Calculated properties

Silicon replacing phosphorus (site 2 of 2) in Cu3P2O8 in R3 (1 of 4 replaced) was studied in DFT-r2SCAN (remark: not the ground state), where its a-axis length equals 7.554 Å, its c-axis length equals 9.281 Å, its mean dopant–neighbour distance over the 4 closest atoms equals 1.637 Å and its lattice volume change on a per-atom basis equals -0.663 %. Experiment gives Li4Ca2MgSi2N6 (C2/m) a = 5.906, b = 9.817, c = 5.611 Å (single crystal, 293 K, single-crystal X-ray diffraction, on the paper's own axes). Li4Ca2MgSi2N6 in C2/m was studied in DFT-HSE06, where its a-axis length equals 5.870 Å, its b lattice parameter equals 9.760 Å and its c-axis length equals 5.589 Å. Within r²SCAN+D3(BJ), NbCl2BrI in Immm is found to have an a-axis length of 7.356 Å, a b lattice parameter of 8.125 Å and a c-axis length of 9.648 Å. CaB2GeO6 in R-3 was studied in DFT-r2SCAN, where its a-axis length equals 4.708 Å and its c-axis length equals 15.63 Å. Within DFT-PBEsol, In2GaAl4P7 in Cm is found to have an a-axis length of 17.16 Å, a b lattice parameter of 3.942 Å and a c-axis length of 9.665 Å. Within DFT-r2SCAN, silver replacing nickel (site 4 of 4) in MnFe2Ni9 in Cmmm (doped with 5.56% silver) is found to have an a-axis length of 5.046 Å, a b lattice parameter of 15.19 Å, a c-axis length of 3.527 Å, a mean dopant–neighbour distance over the 12 closest atoms of 2.581 Å and a lattice volume change on a per-atom basis of 2.751 %. Oxygen replacing nitrogen (next to 2 Ga and 2 In) in In3Ga2AlN6 in P2 (1 of 12 replaced) was studied in DFT-r2SCAN, where its a-axis length equals 4.776 Å, its b lattice parameter equals 4.766 Å, its c-axis length equals 7.416 Å, its mean dopant–neighbour distance over the 4 closest atoms equals 2.123 Å and its lattice volume change on a per-atom basis equals 1.044 %. Within rVV10, bismuth replacing niobium (site 2 of 2) in SnNb2MoS8 in P3m1 (1 of 6 replaced) is found to have an a-axis length of 3.457 Å, a c-axis length of 24.38 Å, a mean dopant–neighbour distance over the 6 closest atoms of 2.816 Å and a lattice volume change on a per-atom basis of 2.867 %. Within DFT-r2SCAN, chlorine replacing bromine (4-fold site) in TlSnBr3 in Cmcm (1 of 18 replaced) is found to have an a-axis length of 4.504 Å, a b lattice parameter of 13.67 Å, a c-axis length of 11.07 Å, a mean dopant–neighbour distance over the 4 closest atoms of 3.046 Å and a lattice volume change on a per-atom basis of -0.082 %. Within DFT-HSE06, RbAlS2 in C2/c is found to have an a-axis length of 7.588 Å, a b lattice parameter of 11.75 Å, a c-axis length of 5.755 Å, a density of 2.507 g/cm³, a mean nearest-neighbor separation of 2.571 Å and a β angle of the conventional unit cell of 114.2 °. Within DFT-r2SCAN, ordered Mg0.8Zn0.2Rh in P4/mmm is found to have an a-axis length of 3.071 Å, a c-axis length of 15.34 Å, a density of 7.776 g/cm³, a mean nearest-neighbor separation of 2.650 Å and a separation of the closest pair of atoms of 2.597 Å. Ag2RhCl6 in R-3 was studied in r²SCAN+D3(BJ), where its a-axis length equals 6.521 Å, its c-axis length equals 16.32 Å, its density equals 4.405 g/cm³, its mean nearest-neighbor separation equals 2.412 Å and its average spacing between neighboring layers equals 5.440 Å.